DFT results

r2SCAN meta-GGA predicts that BSbO4 in I41/amd has a lattice constant a of 6.235 Å and a lattice constant c of 5.546 Å.
r2SCAN+D3(BJ) predicts that P incorporated on the S sublattice (P_S) (next to 3 Nb) in NbMoSSe3 in P3m1 (on 1 of 6 sublattice sites) has a lattice constant a of 3.350 Å, a lattice constant c of 25.49 Å, a mean distance from the doped site to its 3 nearest neighbours of 2.428 Å and a change in volume per atom of 0.270 %.
DFT (PBEsol) gives Ru on a lattice site (Ru_Cu) in fcc Cu (on 1 of 27 sublattice sites) a lattice constant a of 3.583 Å, a mean distance from the doped site to its 12 nearest neighbours of 2.551 Å and a change in volume per atom of 1.037 %.
Measurements on Zr3O (R-3c) find a = 5.63, c = 15.592 Å (diffraction). DFT (PBE) gives Zr3O in R-3c a lattice constant a of 5.659 Å and a lattice constant c of 15.63 Å.
DFT (PBEsol) gives Zr substituting for Sc (site 1 of 2) in YSc2InN4 in P4mm (1 in 8) a lattice constant a of 3.273 Å, a lattice constant c of 9.285 Å, a mean distance from the doped site to its 6 nearest neighbours of 2.267 Å and a change in volume per atom of 0.221 %.
DFT (PBEsol) predicts that ordered Ge0.25Si0.75 in R3m (+1% biaxial strain in the (0001) plane ({111} of the parent cubic lattice)) has a lattice constant a of 3.927 Å and a lattice constant c of 18.90 Å.
DFT (PBEsol) gives CoCu in R-3m a lattice constant a of 2.461 Å and a lattice constant c of 12.44 Å.
DFT (PBEsol) predicts that ScAlP2 in P3m1 has a lattice constant a of 4.001 Å, a lattice constant c of 6.616 Å, a density of 2.423 g/cm³, a mean distance to the nearest neighbour of 2.412 Å and a shortest distance between two atoms of 2.367 Å.
DFT (PBE) predicts that Sr incorporated on the K sublattice (Sr_K) in KLuS2 in R-3m (x_Sr = 14.3%) has a lattice constant a of 3.972 Å, a lattice constant c of 21.62 Å, a mean distance from the doped site to its 6 nearest neighbours of 3.069 Å and a change in volume per atom of -2.200 %.
DFT (PBEsol) gives a sheet of TiMoTe4 a lattice constant a of 3.270 Å, a lattice constant b of 6.424 Å and a height between the outermost atoms of 4.176 Å.
DFT (PBEsol) predicts that ordered TiSi0.5Ge0.5 in C2/m has a lattice constant a of 4.365 Å, a lattice constant b of 3.637 Å, a lattice constant c of 7.540 Å, a density of 5.471 g/cm³, a mean distance to the nearest neighbour of 2.596 Å and a β of the conventional cell of 94.96 °.
DFT (PBE) predicts that Mg4P2Se in P4/mmm has a lattice constant a of 5.372 Å and a lattice constant c of 5.267 Å.
DFT (PBE) predicts that ordered W0.5Mo0.5C in P-3m1 has a lattice constant a of 2.920 Å, a lattice constant c of 5.732 Å, a density of 11.92 g/cm³, a mean distance to the nearest neighbour of 2.211 Å and a shortest distance between two atoms of 2.210 Å.
As measured, Sb2O3 (Pccn) has a = 4.9, b = 12.449, c = 5.41 Å (diffraction, on the paper's own axes) and a density of 5.67 g/cm³ (valentinite). DFT (PBEsol) predicts that Sb2O3 in Pccn has a lattice constant a of 4.904 Å, a lattice constant b of 12.26 Å, a lattice constant c of 5.381 Å, a density of 5.984 g/cm³, a mean distance to the nearest neighbour of 2.021 Å and a shortest distance between two atoms of 2.010 Å.
PBE+D3(BJ) gives ZrMoS4 in Pmmn a lattice constant a of 3.317 Å, a lattice constant b of 11.75 Å, a lattice constant c of 5.861 Å, a density of 4.585 g/cm³, a mean distance to the nearest neighbour of 2.442 Å and a mean spacing of the layers of 5.876 Å.
r2SCAN meta-GGA predicts that Se substituting for Sb in InAl2As2Sb in P3m1 (25% Se) has a lattice constant a of 4.195 Å, a lattice constant c of 10.37 Å, a mean distance from the doped site to its 4 nearest neighbours of 2.675 Å and a change in volume per atom of -1.248 %.
DFT (PBEsol) gives Mg incorporated on the Ga sublattice (Mg_Ga) (site 1 of 4) in ordered In0.2Ga0.8As in R3m (on 1 of 16 sublattice sites) a lattice constant a of 4.062 Å, a lattice constant c of 50.11 Å, a mean distance from the doped site to its 4 nearest neighbours of 2.543 Å and a change in volume per atom of 0.457 %.
DFT (PBEsol) predicts that Fe substituting for W in TaW in Cmmm (12.5% Fe) has a lattice constant a of 3.188 Å, a lattice constant b of 4.550 Å, a lattice constant c of 4.473 Å, a mean distance from the doped site to its 8 nearest neighbours of 2.744 Å and a change in volume per atom of -1.827 %.
DFT (PBEsol) predicts that Ga incorporated on the Zn sublattice (Ga_Zn) (site 1 of 2) in ordered Mg0.5Zn0.5O in P3m1 (x_Ga = 25%) has a lattice constant a of 3.290 Å, a lattice constant c of 10.31 Å, a mean distance from the doped site to its 4 nearest neighbours of 1.971 Å and a change in volume per atom of 1.843 %.
DFT (PBEsol) gives CoNiSi4 in I41/amd a lattice constant a of 5.330 Å, a lattice constant c of 10.68 Å, a density of 5.035 g/cm³, a mean distance to the nearest neighbour of 2.302 Å and a shortest distance between two atoms of 2.299 Å.
DFT (PBE) predicts that In3Ga2As3Sb2 in R3m has a lattice constant a of 4.385 Å, a lattice constant c of 53.82 Å, a density of 5.294 g/cm³, a mean distance to the nearest neighbour of 2.616 Å and a shortest distance between two atoms of 2.497 Å.
DFT (PBEsol) gives Si incorporated on the Sb sublattice (Si_Sb) in rock-salt SnSb (on 1 of 16 sublattice sites) a lattice constant a of 6.060 Å, a mean distance from the doped site to its 6 nearest neighbours of 2.875 Å and a change in volume per atom of -1.478 %.
DFT (PBEsol) gives Sn incorporated on the Hf sublattice (Sn_Hf) in HfZrTiN3 in P3m1 (on 1 of 4 sublattice sites) a lattice constant a of 3.157 Å, a lattice constant c of 7.669 Å, a mean distance from the doped site to its 6 nearest neighbours of 2.238 Å and a change in volume per atom of 1.592 %.
r2SCAN meta-GGA gives a sheet of NbSSe a lattice constant a of 3.416 Å and a height between the outermost atoms of 3.203 Å.